Computed values

cubic PtNiSi (#216); MACE-MPA-0 (machine-learned potential); E$_f$: -0.19 eV atom⁻¹
BaSrHfZrO6 (P4/nmm), +1.5% shear strain between [001] and [110]; SevenNet-0 (machine-learned potential); strain-induced change in total energy: 0.806 meV per atom; stress in shear: 1.166 GPa
orthorhombic FePt$_2$Co (#47); DFT-PBEsol; E$_f$: -0.14 eV atom⁻¹
cubic KTl$_2$Bi (#225); PW91; min. optical phonon freq. at Γ (imag. as negative): 54.56 cm⁻¹
hexagonal GeSiC$_2$ (#187); rev-vdW-DF2; length of lattice vector a: 3.167 angstrom; cell parameter along the c axis: 7.081 angstrom; mass per unit volume: 3.368 g/cm³; average nearest-neighbor distance ⟨d$_{NN}$⟩: 1.829 angstrom
trigonal YAlP$_2$ (#156); PET-OMat-S (machine-learned potential); E$_f$: -0.74 eV atom⁻¹
FeSi-type RuGe; DFT-PBE (remark: doubtful: it includes the strain energy of another functional's geometry); E$_f$: -0.23 eV atom⁻¹
rhombohedral PbHgS$_2$ (#160), at a pressure of 3 GPa; HSE06@PBE; theoretical E$_g$: 0.88 eV
Sr3HfTi2O9 (P4/mmm); SevenNet-0 (machine-learned potential); average volume per atom: 13.0 Å³ per atom
trigonal InBN$_2$ (#156), at the lattice parameters of GaBN$_2$; DFT-PBEsol (remark: without LO-TO splitting); highest-frequency Γ mode without LO–TO splitting: 1395 cm⁻¹
YAl3N4 (P-43m); rVV10; E$_f$: -1.34 eV atom⁻¹
Hf2Te3S3, sheet; DFT (LDA); theoretical E$_g$: 0.00 eV
tetragonal AlTaO$_4$ (#109); PET-OMat-S (machine-learned potential); average volume per atom: 10.6 Å³ per atom [measured: AlTaO4 (C2/m): volume 11.73 Å³/atom (diffraction)]
TiO$_2$-II, -2% [010] uniaxial strain; GFN1-xTB (tight binding); harmonic average of the effective mass of holes over crystal directions: 1.006 mₑ; strain-induced change in total energy: 2.144 meV per atom; uniaxial tensile stress (negative in compression): -3.777 GPa [measured: unstrained TiO2 (anatase, I41/amd): hole mass 0.8 m_e]
antifluorite Li2Se (Fm-3m); GLLB-SC; theoretical lowest direct bandgap: 5.785 eV
hexagonal HfZrN$_2$ (#187); DFT-PBEsol; electronic DOS in a window of about ±0.2 eV centered on the Fermi energy: 0.747 states/eV per atom; mean Fermi velocity ⟨v$_F$⟩: 3.088 10⁵ m/s
rhombohedral KSbP$_2$O$_8$ (#148); PBE+U; theoretical E$_g$: 3.01 eV
wurtzite CdS (#186), -2% [11$\bar{2}$0] uniaxial strain; DFT-PBEsol; theoretical lowest direct bandgap: 1.023 eV [measured: unstrained CdS (hexagonal (wurtzite), P63mc): band gap 2.44 eV (powder, UV-Vis diffuse reflectance)]
SrPtZn (Ima2), +1.6% biaxial strain in the (001) plane; DFT-PBE; longest Zn–X distance (X = first-shell neighbor): 2.842 angstrom; ε$_⊥$ (normal to the (001) plane): -1.330 %
CdZnTe2 (P3m1); DFT-PBE; average volume per atom: 32.8 Å³ per atom
tetragonal RbMnTe$_2$ (#119), (001) in-plane biaxial strain of +1.5%; PET-OMat-S (machine-learned potential); strain-induced change in total energy: 0.916 meV per atom; average of the two in-plane principal stresses (tension taken as positive): 0.261 GPa
rhombohedral TiZrO$_4$ (#166), at a pressure of 9 GPa; DFT-PBEsol; conduction-band effective mass: 0.87 mₑ
hexagonal HfO$_2$ (#181), at a pressure of 2 GPa; DFT-PBE (remark: doubtful); average volume per atom: 20.0 Å³ per atom [measured: HfO2 (P21/c) at ambient pressure: volume 11.53 Å³/atom (diffraction)]
lacunar spinel Mo$_4$AlS$_8$ (#216); DFT-PBEsol (remark: doubtful: the smearing may have much effect on the result); near-E$_F$ spin polarization: -5.27 %; max. atomic spin moment m$_s$: 0.100 Bohr magnetons
tetragonal Ba$_2$BiNbO$_6$ (#123); MACE-MPA-0 (machine-learned potential); average volume per atom: 16.4 Å³ per atom
rhombohedral Al$_2$PAs (#160), (0001) in-plane biaxial strain of +3%; GW (G0W0@PBE); theoretical E$_g$: 1.96 eV
Mg2TaSb3O12 (Cmm2); DFT-PBEsol; bulk modulus B: 175 GPa
paraelectric LiNbO$_3$ (#167), (11$\bar{2}$0) in-plane biaxial strain of -0.5%; DFT-PBEsol; length of lattice vector a: 5.168 angstrom; cell parameter along the c axis: 13.57 angstrom; mass per unit volume: 4.674 g/cm³; average nearest-neighbor distance ⟨d$_{NN}$⟩: 1.965 angstrom; shortest center-to-vertex distance in the Nb coordination polyhedron: 1.974 angstrom; longest Nb–X distance (X = first-shell neighbor): 1.979 angstrom [measured: unstrained LiNbO3 (R-3c): a = 5.138, c = 13.499 Å (diffraction); unstrained LiNbO3 (trigonal 3m, R3c): density 4.64 g/cm³ (single crystal)]
Bi3SbS6, sheet; DFT (LDA); theoretical lowest direct bandgap: 1.150 eV
WMoSTe3 (P3m1), -2.4% uniaxial strain along [1-100]; rVV10; min. optical phonon freq. at Γ (imag. as negative): 23.15 cm⁻¹
Al4Te3 (R-3m); PBE+D3(BJ); average volume per atom: 23.5 Å³ per atom
hexagonal KMo$_2$AgC$_2$ (#187), +1.5% [0001] uniaxial strain; DFT-PBE; electronic DOS in a window of about ±0.2 eV centered on the Fermi energy: 0.661 states/eV per atom; strain-induced change in total energy: 1.605 meV per atom; uniaxial tensile stress (negative in compression): 2.405 GPa